{"formula": "InMnBrCl2", "sg": "P21/m", "xc": "r²SCAN+U+rVV10", "magnetic moment [μB per atom]": 0.00}
{"formula": "SnMnTl2Se4", "sg": "I-42m", "xc": "r²SCAN+rVV10", "tin electric field gradient (Vzz) [×10²¹ V/m²]": -2.69, "Sn-site field-gradient asymmetry parameter": 0.01, "selenium electric field gradient (Vzz) [×10²¹ V/m²]": 27.5, "Se-site field-gradient asymmetry parameter": 0.08}
{"formula": "InYI6", "sg": "C2", "xc": "r²SCAN shifted to the HSE06 gap+SOC", "calculated excess of the optical onset over the energy gap [eV]": 0.12, "energy at which direct absorption first reaches 10 per micrometre [eV]": 2.78, "α at 589 nm (direct transitions only) [per μm]": 0.00, "maximum theoretical PV efficiency for a 0.5-micrometer-thick absorber (direct absorption only) [%]": 15.6}
{"formula": "SrCoCmO4", "sg": "I4mm", "xc": "r²SCAN+U", "remark": "One compound that might be among its lowest competing phases, Co3Cm4O10 (structure by analogy, space group P2_1/c, with 68 atoms in its primitive cell), went uncalculated, so the energy above the hull may be too low", "hull distance [meV/atom]": 0.0}
{"formula": "Ta2PbTl2O7", "sg": "I4/mmm", "xc": "r2SCAN meta-GGA", "6p orbital population per Pb atom (occupied states)": 0.8, "VBM-referenced center of mass of the occupied Pb 6p partial DOS [eV]": -3.62, "5d orbital population per Ta atom (occupied states)": 2.3, "VBM-referenced center of mass of the occupied Ta 5d partial DOS [eV]": -4.22, "2p orbital population per O atom (occupied states)": 4.9, "VBM-referenced center of mass of the occupied O 2p partial DOS [eV]": -2.68}
{"formula": "RhIrCu", "sg": "P63mc", "xc": "r2SCAN meta-GGA", "average net Bader charge per Rh atom [e]": -0.04, "average net Bader charge per Ir atom [e]": -0.18, "average net Bader charge per Cu atom [e]": 0.22}
{"formula": "Sn2Al3RhSc3", "sg": "P-62m", "xc": "r2SCAN meta-GGA", "remark": "metallic, and in good metals electrons carry most of the heat", "κel at 300 K from the Wiedemann–Franz relation [W m-1 K-1]": 22, "Pugh ratio (K/G)": 1.47, "longitudinal sound velocity [km s⁻¹]": 5.84, "transverse sound velocity [km s⁻¹]": 3.49, "average sound speed v_avg [km s⁻¹]": 3.86, "TD [K]": 427, "κ_min [W m-1 K-1]": 0.99}
{"formula": "PtCo", "sg": "Cmcm", "xc": "r2SCAN meta-GGA", "V/N [Å³/atom]": 13.3, "measured": "PtCo (P4/mmm): volume 13.34 Å³/atom (diffraction)"}
{"formula": "AuRhSr2", "sg": "Amm2", "xc": "r2SCAN meta-GGA", "formation energy [eV per atom]": -0.49}
{"formula": "AgRbSeO4", "sg": "P63", "xc": "r2SCAN meta-GGA", "average net Bader charge per Rb atom [e]": 0.90, "average net Bader charge per Ag atom [e]": 0.70, "average net Bader charge per Se atom [e]": 2.91, "average net Bader charge per O atom [e]": -1.13}
{"formula": "CuNi4La", "sg": "P-6m2", "xc": "r2SCAN meta-GGA", "elastic modulus c11 [GPa]": 207, "elastic modulus c12 [GPa]": 107, "elastic modulus c13 [GPa]": 94.3, "elastic modulus c33 [GPa]": 263, "elastic modulus c44 [GPa]": 61.7}
{"formula": "Sr2Au3ZnSn4", "sg": "P-4m2", "xc": "r2SCAN meta-GGA", "absorptive part of the interband relative permittivity at 0.5 eV": 70, "absorptive part of the interband relative permittivity at 0.75 eV": 29, "absorptive part of the interband relative permittivity at 1 eV": 16, "absorptive part of the interband relative permittivity at 1.25 eV": 15, "absorptive part of the interband relative permittivity at 1.5 eV": 14, "absorptive part of the interband relative permittivity at 2 eV": 16}
{"formula": "BiAgMg", "sg": "F-43m", "xc": "HSE06 hybrid DFT", "calculated energy gap [eV]": 0.00}
{"formula": "CoMgB4", "sg": "Pbam", "xc": "r2SCAN meta-GGA", "Co quadrupolar coupling magnitude [MHz]": 81.8, "position of the highest-frequency peak in the cobalt NQR spectrum [MHz]": 17.4}
{"formula": "MnSrF5", "sg": "C2/c", "xc": "r²SCAN+U", "V/N [Å³/atom]": 14.3}
{"formula": "ferric molybdate (Fe2Mo3O12)", "sg": "P-1", "xc": "r²SCAN+U", "elastic modulus c11 [GPa]": 121, "elastic modulus c12 [GPa]": 19.8, "elastic modulus c13 [GPa]": 51.5, "elastic modulus c22 [GPa]": 68.7, "elastic modulus c23 [GPa]": 46.8, "elastic modulus c33 [GPa]": 111}
{"formula": "In3Mg2Ba", "sg": "P63/mmc", "xc": "r2SCAN meta-GGA", "optical dielectric constant (real part, 633 nm)": -13, "ε″(633 nm)": 16}
{"formula": "Sn3WP6O24", "sg": "R3", "xc": "r2SCAN meta-GGA", "shear modulus of elasticity [GPa]": 40.5, "Young's modulus E [GPa]": 98.6, "Poisson coefficient": 0.22, "D_calc [g/cm³]": 3.93, "hydrostatic bulk modulus [GPa]": 57.9, "elastic anisotropy (universal index)": 0.70}
{"formula": "SnScO2F", "sg": "P4mm", "xc": "r2SCAN meta-GGA", "splitting of the top two valence bands [eV]": 2.36}
{"formula": "C4H14N2O10Te2V2", "sg": "P-1", "xc": "r²SCAN+SOC", "VB spin splitting [meV]": 0.00, "valence-band linear Rashba/Dresselhaus spin-splitting coefficient [eV Å]": 0.00, "spin-orbit-induced spin splitting in the conduction band [meV]": 0.00, "conduction-band spin-splitting constant α [eV Å]": 0.00}
{"formula": "C6H4IN3", "sg": "Cmce", "xc": "r²SCAN+rVV10", "2p orbital population per C atom (occupied states)": 2.5, "VBM-referenced center of mass of the occupied C 2p partial DOS [eV]": -5.19, "1s orbital population per H atom (occupied states)": 0.6, "VBM-referenced center of mass of the occupied H 1s partial DOS [eV]": -6.94, "2p orbital population per N atom (occupied states)": 3.7, "VBM-referenced center of mass of the occupied N 2p partial DOS [eV]": -4.65}
{"formula": "BiInRbH", "sg": "R3m", "xc": "r²SCAN+rVV10", "nearest-neighbour bond length d(In–H) [Å]": 1.83, "nearest-neighbour bond length d(Rb–H) [Å]": 2.90, "nearest-neighbour bond length d(In–Bi) [Å]": 2.92}
{"formula": "ZnTi2Sb3", "sg": "P-4m2", "xc": "r2SCAN meta-GGA", "Fermi-level DOS projected onto Ti 3d orbitals (per eV per Ti atom)": 1.16, "Fermi-level DOS projected onto Zn 3d orbitals (per eV per Zn atom)": 0.015, "Fermi-level DOS projected onto Sb 5s orbitals (per eV per Sb atom)": 0.006, "Fermi-level DOS projected onto Sb 5p orbitals (per eV per Sb atom)": 0.19}
{"formula": "Al5Cu4Fe", "sg": "P4/mmm", "xc": "r2SCAN meta-GGA", "ρλ along the worst axis [×10⁻¹⁶ Ω m²]": 40.8}
{"formula": "Cu2Ca3O4Cl2", "sg": "I4/mmm", "xc": "r2SCAN meta-GGA", "hole effective mass mh* in the (001) plane [m_e]": 0.34}
{"formula": "K3La(PO4)2", "sg": "P21/m", "xc": "r2SCAN meta-GGA", "lanthanum electric field gradient (Vzz) [×10²¹ V/m²]": -11.7, "La-site field-gradient asymmetry parameter": 0.61, "La quadrupolar coupling magnitude [MHz]": 58.2, "position of the highest-frequency peak in the lanthanum NQR spectrum [MHz]": 12.0}
{"formula": "Rh7Sb", "sg": "Fm-3m", "xc": "r2SCAN meta-GGA", "reflectance dip wavelength [nm]": 420, "reflectivity at the dip wavelength [%]": 61}
{"formula": "CrBaNaH6", "sg": "F-43m", "xc": "r2SCAN meta-GGA", "TMF [K]": 2.4, "asymptotic Curie temperature [K]": -7.2, "magnon bandwidth [meV]": 0.83, "highest magnon speed [km s⁻¹]": 0.49}
{"formula": "AlMoV", "sg": "Cmcm", "xc": "r2SCAN meta-GGA", "nearest-neighbour bond length d(V–Mo) [Å]": 2.59, "nearest-neighbour bond length d(V–Al) [Å]": 2.64}
{"formula": "GaZn2Au8", "sg": "C2/m", "xc": "r2SCAN meta-GGA", "V/N [Å³/atom]": 17.0}
{"formula": "Ca3ZnGe5O14", "sg": "P321", "xc": "r2SCAN meta-GGA", "3d orbital population per Zn atom (occupied states)": 9.9, "VBM-referenced center of mass of the occupied Zn 3d partial DOS [eV]": -3.67, "4s orbital population per Ge atom (occupied states)": 0.5, "VBM-referenced center of mass of the occupied Ge 4s partial DOS [eV]": -7.66, "4p orbital population per Ge atom (occupied states)": 1.0, "VBM-referenced center of mass of the occupied Ge 4p partial DOS [eV]": -4.71}
{"formula": "HfTb3K3S8", "sg": "R-3m", "xc": "HSE06 hybrid DFT", "remark": "4f levels left out", "calculated direct gap Eg^dir [eV]": 2.83, "calculated electronic band gap Eg with SOC included [eV]": 2.76, "calculated minimum vertical band gap in the presence of SOC [eV]": 2.76}